{"formula": "AlNaSi", "sg": "P4/nmm", "xc": "DFT-PBE", "volume per atom [Å^3/atom]": 21.0, "lab value": "volume = 21.03 Å³/atom (diffraction)"}
{"formula": "δ-TiH2", "xc": "DFT-PBE", "volume per atom [Å^3/atom]": 7.2, "lab value": "volume = 7.25 Å³/atom (diffraction)"}
{"formula": "Ti", "sg": "Fm-3m", "case": "-0.8% biaxial strain in the (111) plane", "xc": "PET-OMAD-S (machine-learned potential)", "volume per atom [Å^3/atom]": 16.5, "lab value": "unstrained Ti (P63/mmc): volume = 17.66 Å³/atom (diffraction)"}
{"formula": "Pt", "case": "at 20 GPa", "xc": "DFT (LDA)", "volume per atom [Å^3/atom]": 14.0, "lab value": "Pt (Fm-3m) at ambient pressure: volume = 15.08 Å³/atom (diffraction)"}
{"formula": "antifluorite K2Se", "sg": "Fm-3m", "xc": "DFT-PBEsol", "volume per atom [Å^3/atom]": 36.9, "lab value": "volume = 37.69 Å³/atom (diffraction)"}
{"formula": "fcc La", "sg": "Fm-3m", "case": "(001)-plane biaxial strain: -1%", "xc": "DFT-r2SCAN", "volume per atom [Å^3/atom]": 36.4, "lab value": "unstrained La (Fm-3m): volume = 37.03 Å³/atom (diffraction)"}
{"formula": "graphite (C)", "sg": "P6_3/mmc", "case": "at 2 GPa", "xc": "rev-vdW-DF2", "volume per atom [Å^3/atom]": 8.3, "lab value": "C (P63/mmc) at ambient pressure: volume = 8.82 Å³/atom (diffraction)"}
{"formula": "AlPN2", "sg": "P-4m2", "xc": "DFT-PBEsol", "volume per atom [Å^3/atom]": 10.7}
{"formula": "Li4Cl3F", "sg": "Pm-3m", "xc": "DFT-PBEsol", "volume per atom [Å^3/atom]": 14.5}
{"formula": "AlB2-type NbB2", "case": "+1% [11-20] uniaxial strain", "xc": "DFT-PBEsol", "volume per atom [Å^3/atom]": 9.1}
{"formula": "wurtzite BP", "sg": "P6_3mc", "case": "(11-20)-plane biaxial strain: -2.4%", "xc": "rSCAN", "volume per atom [Å^3/atom]": 11.1, "lab value": "unstrained BP (F-43m): volume = 11.77 Å³/atom (diffraction)"}
{"formula": "TlO4Cl", "sg": "F-43m", "xc": "DFT-r2SCAN", "volume per atom [Å^3/atom]": 17.9, "lab value": "volume = 18.36 Å³/atom (diffraction)"}